r2SCAN+rVV10 shifted to the HSE06 gap predicts that C12H10MgO5S (No. 15) has a refractive index along the b axis at 589 nm of 1.71, a refractive index at 589 nm at 11° to the c axis of 1.76 and a refractive index at 589 nm in a direction 35° from the a axis of 1.90.
Experiment gives NpH2 (Fm-3m) a density of 10.41 g/cm³ (fluorite). r2SCAN meta-GGA gives fcc neptunium dihydride a mass density of 10.4 g/cm3.
Experimentally, Ba2CaWO6 (I4/m) has an optical gap of 3.6 eV (at room temperature, from the onset of optical absorption). r2SCAN meta-GGA gives Ba2CaWO6 (Fm-3m) a r2SCAN band gap before spin-orbit correction of 3.27 eV.
r2SCAN meta-GGA gives La2Ir5Cu5 (Pmmm) a ΔE_f of -0.38 eV/atom.